* HfMoSe3Te in P3m1, neutral Se-on-Hf antisite defect (Se_{Hf}), 24-atom cell: SCAN electronic density of states near the Fermi level (within about 0.4 eV) 0.223 states/eV per atom
* ε-In2S3(10-11), 5.5 Å film: PW91 calculated E_gap 1.39 eV; vs expt.: bulk In2S3 (beta, tetragonal, I41/amd): band gap 2.0 eV (single crystal, optical absorption)
* WMoS2Se2 in P3m1, neutral Mo-on-Se antisite defect (Mo_{Se}) (next to 3 Mo), under -1.5% of biaxial strain in the (0001) plane, 24-atom cell: PBE total magnetization of the cell 2 Bohr magnetons, max. atomic spin moment m_s 1.942 Bohr magnetons
* NaTl-type LiZn(111), 10.7 Å film: revPBE (remark: doubtful: the k-mesh, or the interpolation on it, may be too coarse) electronic density of states near the Fermi level (within about 0.2 eV) 0.371 states/eV per atom
* PbZnSSe(11-20) in P3m1, 7.9 Å film: LDA (remark: doubtful: the cells may differ in a second way, such as a distortion that only some of them made, so their differences needn't come from the stated change) electron affinity χ 4.13 eV
* W2Mo2SeS3Te4, 2D sheet: HSE06@PBE (remark: doubtful) ionization potential (IP) 5.85 eV
* LaAlSi in I41md, neutral Si-on-Al antisite, 30-atom cell, from the pure elements: PET-OMAD-S (machine-learned potential) formation energy E_f -0.24 eV
* CdHgTe2 (cadmium mercury telluride) in R3m, neutral Te-on-Cd antisite defect (Te_{Cd}), 28-atom cell: PBE mean outward displacement of first-shell atoms from the defect site 0.166 Å, maximum host-atom displacement 0.289 Å